We ran PET-OMat-S (machine-learned potential) on NaCdP in P63/mmc and found that its volume is 23.9 Å³ per atom.

We ran r2SCAN on In5AsP2SO2 in Pmm2 and found that its volume is 25.0 Å³ per atom.

Experiment gives CsGdS2 (P63/mmc) a volume of 29.35 Å³/atom (293 K, diffraction). When CsGdS<sub>2</sub> in P6<sub>3</sub>/mmc is calculated with r2SCAN, the volume is 29.8 Å³ per atom.

When ordered Ga<sub>0.5</sub>Al<sub>0.5</sub>BN<sub>2</sub> in R3m (-1% biaxial strain in the (0001) plane) is calculated with PBEsol, the energy relative to the unstrained cell is 3.228 meV/atom and the mean in-plane stress, positive in tension is -5.782 GPa.

We ran LDA (VWN) on TaNbPt in Fmmm and found that its calculated band gap is 0.00 eV.

When TaNbW8Mo2 in P-1 is calculated with HSE06, the volume is 16.0 Å³ per atom.

When LuSbO<sub>4</sub> in I4<sub>1</sub>/a is calculated with PBEsol, the calculated band gap is 2.23 eV.

We ran PBEsol on Sc<sub>2</sub>OSeF<sub>2</sub> in R-3m and found that its volume is 13.0 Å³ per atom.

We ran LDA on Cu7Al in P-6m2 and found that its calculated band gap is 0.00 eV.

We ran vdW-DF on Sr<sub>2</sub>AgMg in Amm2 and found that its volume is 36.3 Å³ per atom.

We ran r2SCAN on FeCo<sub>4</sub>Zn<sub>3</sub> in P4/mmm (remark: doubtful) and found that its bulk modulus is 153 GPa.

We ran MS-PBEl on Sc<sub>2</sub>SnAs in R-3m and found that its volume is 22.9 Å³ per atom.

When AuNiO2 in P63/mmc is calculated with r²SCAN-L, the density of states within about 0.2 eV of the Fermi level is 0.423 states/eV per atom, the spin polarisation near the Fermi level is 97.00 % and the largest spin moment on one atom is 0.984 μB.

When MoSi2-type Au<sub>2</sub>Al in I4/mmm is calculated with optB88-vdW (remark: without LO-TO splitting), the highest zone-center phonon frequency is 172 cm⁻¹.

When ordered Mg<sub>0.25</sub>Cd<sub>0.75</sub>S<sub>0.5</sub>Te<sub>0.5</sub> in Cm is calculated with PBEsol, the mean electron effective mass is 0.11 electron masses.

When W<sub>2</sub>ZnO<sub>4</sub> in Fd-3m is calculated with r²SCAN+SOC, the density of states within about 0.4 eV of the Fermi level is 0.387 states/eV per atom.

We ran PBEsol on YAu3B2 in P6/mmm and found that its formation energy is 0.08 eV per atom.

Experimentally, KNbO3 (P4mm) has a volume of 12.98 Å³/atom (diffraction). When rhombohedral perovskite potassium niobate is calculated with HSE12, the volume is 12.9 Å³ per atom.

We ran PBEsol on Hf<sub>3</sub>GeO<sub>8</sub> in I-42m and found that its volume is 10.7 Å³ per atom.

When Al<sub>3</sub>As<sub>2</sub>P in Imm2 is calculated with PBEsol, the bulk modulus is 77 GPa.

We ran HSE06 on Ti<sub>4</sub>InSiN<sub>2</sub> in P-6m2 and found that its calculated band gap is 0.00 eV.

When FeGa<sub>2</sub>Te<sub>4</sub> in P-42m (-2.4% uniaxial strain along [001]) is calculated with HISS (remark: not the ground state), the volume is 30.5 Å³ per atom.

When Ga2Al2As3Sb in Amm2 is calculated with PBEsol (remark: without LO-TO splitting), the highest zone-center phonon frequency is 353 cm⁻¹.

We ran r2SCAN on ordered Hg<sub>0.4</sub>Zn<sub>0.6</sub>S<sub>0.4</sub>Te<sub>0.6</sub> in Imm2 (+1% uniaxial strain along [100]) and found that its longest distance from Te to its first shell of neighbours is 2.801 Å and its mean transverse strain is -0.313 %.

When unstrained Cu3AsSe4 (I-42m) is measured, the band gap is 0.88 eV (298 K). We ran OFR2 on Cu3AsSe4 in I-42m (-0.8% uniaxial strain along [001]) and found that its calculated band gap is 0.00 eV.

We ran r2SCAN on CuInAl<sub>3</sub>GaS<sub>8</sub> in R3m and found that its hole mass (harmonic mean over directions) is 1.050 m_e.

When ordered Cd<sub>0.5</sub>Hg<sub>0.25</sub>Zn<sub>0.25</sub>Te in P-4m2 is calculated with Stillinger-Weber (force field), the elastic constant C44 is 20.59 GPa, the Poisson's ratio (Hill average) is 0.321, the longitudinal speed of sound in a polycrystal is 3.291 km/s, the transverse speed of sound in a polycrystal is 1.691 km/s and the elastic Debye temperature is 176.8 K.

When Cd6Zn2SSe7 in P3m1 (+1.5% biaxial strain in the (0001) plane) is calculated with Stillinger-Weber (force field), the volume is 26.5 Å³ per atom.

We ran HSE06+D3(BJ) on ordered AlTe<sub>0.25</sub>Se<sub>0.25</sub>S<sub>0.5</sub> in R3m (at 2 GPa) (remark: without LO-TO splitting) and found that its highest zone-center phonon frequency is 498 cm⁻¹.

When Ba<sub>4</sub>PI<sub>4</sub>Br in C2/m (+0.8% biaxial strain in the (100) plane) is calculated with r2SCAN, the longest distance from I to its first shell of neighbours is 3.635 Å and the strain normal to the (100) plane is -0.233 %.

When Ca2Zn3Se4Te in R3m is calculated with PBEsol, the volume is 27.6 Å³ per atom.

When Na<sub>3</sub>TeO<sub>3</sub>F<sub>3</sub> in R3 is calculated with SevenNet-l3i5 (machine-learned potential), the shear modulus (Hill average) is 22.79 GPa, the Young's modulus (Hill average) is 57.87 GPa, the elastic constant C11 is 82.93 GPa, the elastic constant C12 is 33.19 GPa, the elastic constant C13 is 24.17 GPa and the elastic constant C33 is 56.69 GPa.